Benchmark for SiSe2 (Ibam)

Density. Experiment gives 3.65 g/cm³. Calculations give 3.37 g/cm³ with r²SCAN, 3.437 g/cm³ with HSE06+D3 and 3.818 g/cm³ with PBE+D3(BJ).

Formation energy. In the lab it is -180 kJ/mol, or -0.61 eV/atom (formation enthalpy, 298 K, thermochemical tables). Calculations give -0.498 eV/atom with PET-MAD-S 1.6+D3(BJ) (machine-learned potential), -0.517 eV/atom with r²SCAN, -0.35 eV/atom with PET-OMAD-S+D3(BJ) (machine-learned potential), -0.478 eV/atom with HSE06+D3 and -0.382 eV/atom with PBE+D3(BJ).

Volume. Experiment gives 28.25 Å³/atom (diffraction) and 28.28 Å³/atom (diffraction). Calculations give 30.58 Å³/atom with r²SCAN, 29.96 Å³/atom with HSE06+D3, 27.88 Å³/atom with r2SCAN+D3(BJ), 26.33 Å³/atom with LDA, 28.55 Å³/atom with MACE-MPA-0+D3(BJ) (machine-learned potential), 27.07 Å³/atom with PET-OMat-S+D3(BJ) (machine-learned potential), 28.08 Å³/atom with PET-MAD-S 1.6+D3(BJ) (machine-learned potential), 24.65 Å³/atom with PET-OMAD-S+D3(BJ) (machine-learned potential), 28.26 Å³/atom with optB88-vdW, 28.48 Å³/atom with PBE+D3, 26.44 Å³/atom with SevenNet-l3i5+D3(BJ) (machine-learned potential), 26.97 Å³/atom with PBE+D3(BJ) and 27.96 Å³/atom with vdW-DF-cx.

Highest zone-center phonon (calculated without LO-TO splitting). In the lab it is 515 cm⁻¹ (bulk chain structure of edge-sharing tetrahedra, Raman). Calculations give 524.2 cm⁻¹ with HSE06+D3, 493.9 cm⁻¹ with SevenNet-l3i5+D3(BJ) (machine-learned potential) and 492.6 cm⁻¹ with PBE+D3(BJ).